Calculated properties

| Compound | Symmetry | Case | Method | B0 [GPa] | observed |
|---|---|---|---|---|---|
| tetragonal ordered In0.5Ga0.5N | P-4m2, No. 115 | - | PET-OMAD-S (machine-learned potential) | 152 | - |
| cubic zirconium monophosphide | - | - | PBEsol | 148 | - |
| WMoCSi | Pmm2 | - | PET-OMat-S (machine-learned potential) | 242 | - |
| zinc aluminate spinel | Fd-3m, No. 227 | - | PBEsol | 203 | bulk modulus = 201.7 GPa |
| tetragonal Ti2VC2N | I4mm, No. 107 | - | PET-OMat-S (machine-learned potential) | 265 | - |
| PdAsS | P213 | - | PET-OMAD-S (machine-learned potential) | 110 | - |
| hexagonal TaReMoP3 | P-6, No. 174 | - | PET-OMAD-S (machine-learned potential) | 223 | - |
| tetragonal Pb2ZnSe2Te | I4/mmm, No. 139 | - | PET-MAD-S 1.6 (machine-learned potential) | 45 | - |
| cubic SiC7 | P-43m, No. 215 | - | PET-OMAD-S (machine-learned potential) | 336 | - |
| B2 ScCd | Pm-3m, No. 221 | - | LDA | 85 | - |
| rhombohedral Zr2ScB6 | R-3m, No. 166 | - | LDA | 245 | - |
| KLi3Br4 | Pm-3m | - | PBEsol | 23 | - |
| TlYS2 | R-3m | - | PBEsol | 52 | - |
| rhombohedral AlBAs2 | R3m, No. 160 | biaxial ε∥ = +0.8%, (0001) plane | PBEsol | 86 | - |
| alpha-elemental tin | - | -0.8% [110] uniaxial strain | PBEsol | 43 | unstrained Sn (Fd-3m): bulk modulus = 42.5 GPa (semiconducting form) |
| ScGa2AlN4 | Cmmm | - | PBEsol | 229 | - |
| hexagonal niobium diboride | - | external pressure of 4 GPa | PBEsol | 319 | - |
| ZB indium monophosphide | - | - | PET-OMAD-S (machine-learned potential) | 63 | bulk modulus = 72.47 GPa |
| rock-salt SnTe | Fm-3m | - | LDA | 51 | bulk modulus = 42 GPa (rock-salt) |
| delta′-LiAl3 | - | - | PET-OMAD-S (machine-learned potential) | 60 | - |
| tetragonal Zr2Mo2CN | I-4m2, No. 119 | - | PBEsol | 184 | - |
| trigonal ScAl2N3 | P3m1, No. 156 | +2% [0001] uniaxial strain | PBEsol | 167 | - |
| cubic elemental barium (Ba) | Im-3m, No. 229 | external pressure of 6 GPa | PBEsol | 22 | Ba (Im-3m) at ambient pressure: bulk modulus = 9.3 GPa (quoted experiment) |
| trigonal Ti2VCN2 | P3m1, No. 156 | - | PBEsol | 303 | - |
| tetragonal Ca2Sb | I4/mmm, No. 139 | - | PET-OMAD-S (machine-learned potential) | 36 | - |
| trigonal NbTiCN | P3m1, No. 156 | - | PBEsol | 277 | - |
| BeZn2Se3 | I-4m2 | - | PET-OMAD-S (machine-learned potential) | 67 | - |
| delafossite copper aluminum dioxide | R-3m, No. 166 | - | PET-OMat-S (machine-learned potential) | 166 | bulk modulus = 200 GPa (high-pressure X-ray diffraction) |
| cubic LaPb3 | Pm-3m, No. 221 | external pressure of 4 GPa | PET-OMAD-S (machine-learned potential) | 65 | - |
| trigonal HfZr2CN2 | P-3m1, No. 164 | - | PBEsol | 257 | - |
| TiTaNbAl5 | P4/mmm | - | PET-OMAD-S (machine-learned potential) | 120 | - |
| HfZr3Al2C2 | P3m1 | - | PET-OMat-S (machine-learned potential) | 122 | - |